First-principles data

| crystal | space group | experiment | method | remark | formation energy [eV atom⁻¹] |
|---|---|---|---|---|---|
| ordered Ge0.5Sn0.5S2 | I-4 | - | PET-MAD-S 1.6 (machine-learned potential) | - | -0.44 |
| ordered Ga0.75Al0.25N | Pm | - | HSE06 | doubtful | -0.79 |
| Ni2CuAl | P4/mmm | Ni2CuAl (alloy, Pm-3m): formation enthalpy -155.6 kJ/mol (high-temperature direct reaction calorimetry) | MS-B86bl | - | -0.42 |
| antiperovskite Ca3SnO | Pm-3m | - | LDA | - | -1.87 |